{"formula": "Ga1 In1 O4 Zn1", "sg": "R3m", "xc": "DFT-LDA", "volume [Å³ per atom]": 11.5}
{"formula": "Ga3 Ge2 Ni1 Sc3", "sg": "P6̄2m", "xc": "r²SCAN+rVV10", "volume [Å³ per atom]": 16.6}
{"formula": "Cu1 Nb13 O33", "sg": "C2/m", "xc": "PET-MAD-S 1.6 (machine-learned potential)", "volume [Å³ per atom]": 14.2, "measured": "volume = 14.04 Å³/atom (294 K, diffraction)"}
{"formula": "Ba2 Bi1 Ca2 Cu4 Sb3", "sg": "Cm", "xc": "DFT (PBEsol)", "volume [Å³ per atom]": 25.4}
{"formula": "Au1 Pd2 Pt1", "sg": "P4/mmm", "case": "biaxially strained by +3% in the (001) plane", "xc": "rMS-RPBEl", "volume [Å³ per atom]": 15.5}
{"formula": "ZrMnRhGe", "sg": "F-43m", "xc": "PET-OMat-S+D3(BJ) (machine-learned potential)", "volume [Å³ per atom]": 14.4}
{"formula": "Ag1 Al4 Mn3", "sg": "Pmmm", "xc": "DFT (PBEsol)", "volume [Å³ per atom]": 13.1}
{"formula": "Al2 C1 N2 Ti5", "sg": "R3̄m", "xc": "r2SCAN meta-GGA", "volume [Å³ per atom]": 12.7}
{"formula": "Sn1 W3", "sg": "Pm3̄n", "xc": "r²SCAN+rVV10", "volume [Å³ per atom]": 16.6}
{"formula": "Fe2 Ni3 Pt2", "sg": "Cmmm", "case": "uniaxial strain ε = +1% along [100]", "xc": "DFT (PBEsol)", "volume [Å³ per atom]": 12.3}
{"formula": "C1 In1 Nb1 Ta1", "sg": "P3̄m1", "xc": "HSE06 hybrid DFT", "volume [Å³ per atom]": 15.5}
{"formula": "Ga8 Ru1 U2", "sg": "P4/mmm", "xc": "DFT (PBEsol)", "remark": "not the ground state", "volume [Å³ per atom]": 17.8, "measured": "volume = 18.53 Å³/atom (diffraction)"}